First-principles data

Calculations on SrMoO3 (space group Pm-3m) (at p = 20 GPa) with r2SCAN meta-GGA yield a computed bandgap of 0.0 eV.
With HSE06@PBE, we obtain for KGaF4 (space group I4/mcm) a computed bandgap of 6.9 eV.
With GW (G0W0@PBE), we obtain for Sn2Ge2SSe3 (space group Pm) (+3.6% shear strain between [010] and [001]) a computed bandgap of 0.9 eV.
With rSCAN, we obtain for TaSnS3Se (space group P3m1) a computed bandgap of 0.0 eV.
Calculations on ordered GaTe0.25Se0.25S0.5 (space group P3m1) (under biaxial strain of +1.5% in the (0001) plane) with DFT-LDA (remark: doubtful: the gap is so narrow that the bands may be crossed or inverted) yield a computed bandgap of 0.1 eV.
With DFT (PBEsol), we obtain for TiZr2O6 (space group P-3m1) (in the HfZr2O6 lattice) a computed bandgap of 1.8 eV.
With HSE06 hybrid DFT, we obtain for 15R-ZnS (at p = 9 GPa) a computed bandgap of 3.9 eV. When ZnS (phase not stated) at ambient pressure is measured, the band gap is 3.7 eV (0 K).
With PBEsol0, we obtain for ScInGaN3 (space group Imm2) a computed bandgap of 2.8 eV.
Calculations on ordered Sn0.5Ge0.5 (space group P3m1) with HSE03 (remark: doubtful: the step to a band edge, which was taken from another method's bands, may not hold here) yield a computed bandgap of 0.0 eV.
Calculations on Zn2InAlO5 (space group P63/mmc) (under biaxial strain of -1% in the (0001) plane) with HSE06@PBE yield a computed bandgap of 3.5 eV.
With DFT (PBEsol), we obtain for KLaSn2O6 (space group P4/mmm) (-2% uniaxial strain along [001]) a computed bandgap of 1.5 eV.
With optB88-vdW, we obtain for AsSbSe2Te (space group R3m) a computed bandgap of 0.4 eV.
With GW (G0W0@PBE), we obtain for cubic RbCdCl3 (in the CsCdCl3 lattice) a computed bandgap of 3.4 eV.
With GFN1-xTB (tight binding), we obtain for WMoS2Se2 (space group P-6m2) (+0.5% uniaxial strain along [1-100]) (remark: doubtful: it relaxed to a cell whose proportions differ from the given one's by over 8%) a computed bandgap of 0.5 eV. Experiment gives WMoS2Se2 (alloy, P63/mmc) an optical gap of 1.74 eV (nanostructure, UV-Vis absorbance).
With DFT (PBEsol), we obtain for HfTaNb5N7 (space group Cm) a computed bandgap of 0.0 eV.
Calculations on Co2NiCu (space group Pmm2) (-3.6% biaxial strain in (001), no Poisson relaxation) with r2SCAN meta-GGA yield a computed bandgap of 0.0 eV.
Calculations on cubic InP (space group F-43m) (under biaxial strain of +1% in the (001) plane) with GLLB-SC yield a computed bandgap of 1.0 eV. In experiments on unstrained InP (cubic (-43m), F-43m), the band gap is 1.35 eV.
Calculations on NbCrP8 (space group C2) (in the VCrP8 lattice) with DFT (PBEsol) yield a computed bandgap of 0.0 eV.
Calculations on wurtzite BeSe (under biaxial strain of -3% in the (0001) plane) with r2SCAN meta-GGA yield a computed bandgap of 3.3 eV. As measured, unstrained BeSe (F-43m) has a band gap of 4.2 eV.
With GW (G0W0@PBE), we obtain for CdI2-type SnSe2 (+3% strain along [1-100], no Poisson relaxation) a computed bandgap of 0.6 eV. Measurements on unstrained SnSe2 (P-3m1) find a band gap of 1.0 eV.
Calculations on orthorhombic SiS2 with HSE06 hybrid DFT yield a computed bandgap of 3.8 eV.
Calculations on GaInO3 (space group P63/mmc) (in the ScInO3 lattice) with DFT (PBE) yield a computed bandgap of 0.7 eV. Experimentally, unstrained GaInO3 (β-Ga2O3 type, C2/m) has a band gap of 3.3 eV (approximate).
Calculations on ordered CuGa0.5Al0.5O2 (space group P-3m1) (under biaxial strain of +1% in the (0001) plane) with PBE0 yield a computed bandgap of 3.4 eV. When unstrained CuGa0.5Al0.5O2 (alloy, R-3m) is measured, the band gap is 2.84 eV (optical absorption).
Calculations on LaYO3 (space group P-3m1) (under biaxial strain of +3.6% in the (0001) plane) with GW (G0W0@PBE) yield a computed bandgap of 5.1 eV.